Calculations on Mn5CoGa2 (space group #25) with r2SCAN yield a highest magnetic moment on any atom of 3.72 μB, a magnetization of 0.53 T, a magnitude of the spin polarization at the Fermi level of 3 % and an energy of the lowest non-ferromagnetic order relative to the ferromagnetic state of -76 meV per magnetic atom.
When CsFeO2 (Pbca) is measured, the ordered moment is 3.9 μB (for Fe, neutron powder diffraction). Calculations on CsFeO2 (space group #19) with r2SCAN yield a highest magnetic moment on any atom of 3.48 μB, a magnetization of 0.00 T and an energy of the lowest non-ferromagnetic order relative to the ferromagnetic state of -495 meV per magnetic atom.
Calculations on Cr3Ti3O8 (space group #166) with r2SCAN yield a highest magnetic moment on any atom of 3.15 μB, a magnetization of 0.60 T, a magnitude of the spin polarization at the Fermi level of 100 % and an energy of the lowest non-ferromagnetic order relative to the ferromagnetic state of -24 meV per magnetic atom.
With r2SCAN, we obtain for Gd5Pt2In4 (space group #55) (remark: the magnetic order is undecided) a highest magnetic moment on any atom of 7.38 μB, a magnetization of 0.34 T, a magnitude of the spin polarization at the Fermi level of 21 % and an energy of the lowest non-ferromagnetic order relative to the ferromagnetic state of -7 meV per magnetic atom.
Calculations on BaLaNiRuO6 (space group #216) with r2SCAN yield a highest magnetic moment on any atom of 1.69 μB, a magnetization of 0.47 T and an energy of the lowest non-ferromagnetic order relative to the ferromagnetic state of 14 meV per magnetic atom.
Calculations on Ac2NiPdO6 (space group #14) with r²SCAN+U yield a highest magnetic moment on any atom of 1.61 μB, a magnetization of 0.00 T and an energy of the lowest non-ferromagnetic order relative to the ferromagnetic state of -37 meV per magnetic atom.
With r²SCAN+U, we obtain for Li3FeO4 (space group #15) a highest magnetic moment on any atom of 2.53 μB, a magnetization of 0.00 T and an energy of the lowest non-ferromagnetic order relative to the ferromagnetic state of -17 meV per magnetic atom.
Calculations on K3Mn10Ge2As5 (space group P4mm) with r2SCAN yield a highest magnetic moment on any atom of 4.00 μB, a magnetization of 0.00 T, a magnitude of the spin polarization at the Fermi level of 0.0 % and an energy of the lowest non-ferromagnetic order relative to the ferromagnetic state of -299 meV per magnetic atom.
Calculations on Y2Mn2O5N (space group #31) with r2SCAN yield a highest magnetic moment on any atom of 2.80 μB, a magnetization of 0.00 T, a magnitude of the spin polarization at the Fermi level of 0.0 % and an energy of the lowest non-ferromagnetic order relative to the ferromagnetic state of -25 meV per magnetic atom.
Calculations on Li3Mn2Sc3O8 (space group #156) with r²SCAN+U yield a highest magnetic moment on any atom of 3.93 μB, a magnetization of 0.00 T and an energy of the lowest non-ferromagnetic order relative to the ferromagnetic state of -201 meV per magnetic atom.
With r²SCAN+U, we obtain for Nd2FeAlO6 (space group P21/c) (remark: 4f moments left out) a highest magnetic moment on any atom of 4.00 μB, a magnetization of 0.00 T and an energy of the lowest non-ferromagnetic order relative to the ferromagnetic state of -10 meV per magnetic atom.
Calculations on KCuMn3S4 (space group #67) with r2SCAN yield a highest magnetic moment on any atom of 4.31 μB and a magnetization of 0.76 T.
Calculations on Cs2PuO2Cl4 (space group #12) with r²SCAN+rVV10 (remark: the magnetic order is undecided) yield a highest magnetic moment on any atom of 1.63 μB, a magnetization of 0.09 T and an energy of the lowest non-ferromagnetic order relative to the ferromagnetic state of 0.0 meV per magnetic atom.
Calculations on K3NaFeCl6 (space group #2) with r²SCAN+U+rVV10 (remark: the magnetic order is undecided) yield a highest magnetic moment on any atom of 3.62 μB, a magnetization of 0.00 T and an energy of the lowest non-ferromagnetic order relative to the ferromagnetic state of 0.0 meV per magnetic atom.
With PBEsol, we obtain for NaLiMnO2 (space group #24) a highest magnetic moment on any atom of 3.56 μB, a magnetization of 0.00 T and an energy of the lowest non-ferromagnetic order relative to the ferromagnetic state of -234 meV per magnetic atom.
Calculations on K3Fe2O4 (space group #70) with r2SCAN yield a highest magnetic moment on any atom of 3.35 μB, a magnetization of 0.00 T and an energy of the lowest non-ferromagnetic order relative to the ferromagnetic state of -157 meV per magnetic atom.
Measurements on NaFeO2 (R-3m) find a saturation moment per atom of 1.25 μB (in a saturating field, pulsed-field magnetization to 25 T). Measurements on NaFeO2 (β, Pna21) find an ordered moment of 4.2 μB (for Fe, 290 K). With r²SCAN+U, we obtain for NaFeO2 (space group #82) a highest magnetic moment on any atom of 3.72 μB, a magnetization of 0.12 T and an energy of the lowest non-ferromagnetic order relative to the ferromagnetic state of -246 meV per magnetic atom.
Calculations on NiTeO4 (space group #13) with r2SCAN yield a highest magnetic moment on any atom of 1.65 μB, a magnetization of 0.00 T and an energy of the lowest non-ferromagnetic order relative to the ferromagnetic state of -14 meV per magnetic atom.
Calculations on Ca4N3 (space group #220) with r2SCAN yield a highest magnetic moment on any atom of 0.29 μB, a magnetization of 0.10 T, a magnitude of the spin polarization at the Fermi level of 86 % and an energy of the lowest non-ferromagnetic order relative to the ferromagnetic state of 9 meV per magnetic atom.
With r²SCAN+rVV10, we obtain for Na2MoCl4 (space group #123) a highest magnetic moment on any atom of 0.72 μB and a magnetization of 0.00 T.
With r²SCAN+rVV10, we obtain for KMn2NS (space group I4mm) a highest magnetic moment on any atom of 3.45 μB, a magnetization of 0.00 T and an energy of the lowest non-ferromagnetic order relative to the ferromagnetic state of -570 meV per magnetic atom.
Experiment gives FeO (Fm-3m) an ordered moment of 4.03 μB (for Fe, for the composition Fe₀.₉₉O, at 8 K, by neutron diffraction, on a powder). With r2SCAN, we obtain for FeO (space group C2/c) a highest magnetic moment on any atom of 3.30 μB, a magnetization of 0.00 T, a magnitude of the spin polarization at the Fermi level of 0.0 % and an energy of the lowest non-ferromagnetic order relative to the ferromagnetic state of -123 meV per magnetic atom.
Calculations on KNaFeO(PO4) (space group #40) with r2SCAN yield a highest magnetic moment on any atom of 3.53 μB, a magnetization of 0.00 T and an energy of the lowest non-ferromagnetic order relative to the ferromagnetic state of -328 meV per magnetic atom.
Calculations on SnRu2Se2I4 (space group #12) with r2SCAN yield a highest magnetic moment on any atom of 0.36 μB, a magnetization of 0.00 T and an energy of the lowest non-ferromagnetic order relative to the ferromagnetic state of -10 meV per magnetic atom.